First-principles data

Ag₆AsPO₈ (R3, no. 146), (101̄0) plane strained biaxially by -4.5%, remaining dimensions unchanged | GGA-PBEsol | CBM effective mass: 0.82 m_e
PTe (Cmcm, no. 63) | r2SCAN+rVV10 (remark: doubtful: two programs disagree under rev-vdW-DF2) | heat of formation: 0.44 eV/atom
calcium titanate-type MgAl₂O₄ | r²SCAN | cell length a: 2.771 Å | lattice parameter b: 9.158 Å | unit-cell edge length c: 9.365 Å | theoretical density: 3.977 g/cm^3 | average nearest-neighbour interatomic distance: 1.897 Å | shortest Al–neighbor distance in the first coordination shell: 1.835 Å [measured: a = 2.798, b = 9.253, c = 9.446 Å (single crystal, single-crystal X-ray diffraction, on the paper's own axes); MgAl2O4 (spinel, Fd-3m): density 3.578 g/cm³ (298 K)]
Ba₂Ru₃O₈ (C2/m, no. 12) | MACE-MPA-0 (machine-learned potential) | lowest Γ-point phonon frequency excluding acoustic modes (imaginary reported as negative): 85.90 1/cm
SnSe₂ (R3̄m, no. 166) | HSE06+D3 (remark: doubtful: two programs disagree under rev-vdW-DF2) | calculated minimum direct band gap: 1.481 eV [measured: SnSe2 (CdI2 type, P-3m1): smallest direct gap 1.62 eV (single crystal, 300 K, forbidden direct transitions, optical absorption edge)]
Cd3SbBr3 (Pm) | GGA-PBEsol | heat of formation: -0.59 eV/atom
Ge₃Bi₆SbAs₂ (C2/m, no. 12), same cell size and shape as Sn₃Bi₆SbAs₂ | WC | density of states within about 0.4 eV of the Fermi energy: 0.583 states/eV per atom
Sr₂Pd₄ZnSi₃ (P4̄m2, no. 115) | HSE12s | calculated E_g: 0.00 eV
LuWO₄ (I4₁/a, no. 88) | r²SCAN | cell volume per atom: 12.0 A^3/atom
Ba₂AuP (R3m, no. 160) | HSE (remark: doubtful) | harmonic mean of the directional hole effective masses: 2.249 m_e
W₃Au (Pm3̄n, no. 223), under uniaxial strain of -1.6% in the [111] direction | HSE | calculated E_g: 0.00 eV
Ca2ScRuO6 (C2/m), on the lattice of Sr2ScRuO6 | MGGAC | maximum local spin moment: 2.212 Bohr magnetons
UIr₂Ge₂ (I4/mmm, no. 139), +3% biaxial strain parallel to (001) | HSE (remark: not the ground state) | calculated E_g: 0.00 eV
Cu₂ZnSiTe₄ (Aem2, no. 39) | PBE0 | calculated E_g: 1.77 eV [measured: Cu2ZnSiTe4 (tetragonal, I-42m): band gap 1.47 eV]
In₅AlP₆ (Pm, no. 6), same cell size and shape as In₅AlAs₆ | r2SCANh | calculated E_g: 1.22 eV
LaAuZn2Si (Imm2) | vdW-DF-cx | density of states within about 0.2 eV of the Fermi energy: 0.356 states/eV per atom
ZrNiSi₂ (Cmcm, no. 63) | PBEsol+DMFT | max. long-lived d moment (PM state): 0.012 Bohr magnetons | instantaneous d-shell moment (maximum over sites): 0.945 Bohr magnetons | QP mass enhancement: 1.018
Al₂SSeTe (P1, no. 1), P1 atomic arrangement with 52% mixed pairs | GGA-PBEsol (remark: doubtful: it relaxed to a cell whose proportions differ from the given one's by over 8%) | strong optical absorption onset E_onset at 10 μm⁻¹: 2.908 eV | reflectance at 589 nm: 25.78 % | refractive index at 589 nm: 3.062 | extinction coefficient at 589 nm: 0.048 | refractive index at 193 nm: 1.841 | extinction coefficient at 193 nm: 2.212
β-Zn₂V₂O₇, [010], [100] shear strain component = +1.8% | GLLB-SC (remark: doubtful: the cells may differ in a second way, such as a distortion that only some of them made, so their differences needn't come from the stated change) | CBM effective mass: 2.30 m_e
Pb₃SnHgS₅ (R3m, no. 160) | PET-OMat-S (machine-learned potential) (remark: without LO-TO splitting) | highest Γ-point phonon frequency: 229 1/cm
Ti₄FeRh (P4/mmm, no. 123), under uniaxial strain of -1.5% in the [110] direction | WC | density of states within about 0.2 eV of the Fermi energy: 0.854 states/eV per atom
C₁₀H₆B₂F₄N₄ (C2/m, no. 12), at 2 GPa | r2SCAN+D3(BJ) | CBM effective mass: 3.45 m_e
NbW₂Mo₄ (C2/m, no. 12), under uniaxial strain of +1.6% in the [001] direction | r²SCAN | maximum first-shell Mo–neighbour separation r_max: 2.796 Å | mean lateral strain ε_lat: -0.502 %
Co2Pd3Ni3 (Pmmm) | GGA-PBEsol | theoretical density: 10.50 g/cm^3 | average nearest-neighbour interatomic distance: 2.531 Å | cell length a: 3.602 Å | lattice parameter b: 3.677 Å | unit-cell edge length c: 7.323 Å | ⟨d⟩ from the Co site to its 12 NNs: 2.579 Å
Ge₃Si₂C (Cm, no. 8), +2% biaxial strain parallel to (001) | GFN1-xTB (tight binding) | energy relative to the unstrained structure: 7.868 meV/atom | average in-plane stress (tensile positive): 3.335 GPa
Ta₆O (C2/m, no. 12), at 6 GPa | HSE | calculated E_g: 0.00 eV
CrP₂ (P6̄m2, no. 187) | r²SCAN | bulk modulus B_0: 147 GPa
SrCoNiP₂ (C2, no. 5) | SCAN+rVV10 | density of states within about 0.4 eV of the Fermi energy: 0.548 states/eV per atom | spin polarization near the Fermi level: 4.33 % | maximum local spin moment: 1.149 Bohr magnetons
Mg₂Al₂S₂Se₃ (P3̄m1, no. 164) | r2SCAN+D3(BJ) | heat of formation: -1.35 eV/atom
IrRh₆Cd (P4/mmm, no. 123) | HSE | calculated E_g: 0.00 eV
Ca₆Si₂NF (Fm3̄m, no. 225) | PET-MAD-S 1.6 (machine-learned potential) (remark: without LO-TO splitting) | highest Γ-point phonon frequency: 477 1/cm
Zr₂NiSbP (P6₃/mmc, no. 194), +3.6% biaxial strain parallel to (0001) | GGA-PBEsol | density of states within about 0.2 eV of the Fermi energy: 0.401 states/eV per atom | energy relative to the unstrained structure: 22.58 meV/atom | average in-plane stress (tensile positive): 5.669 GPa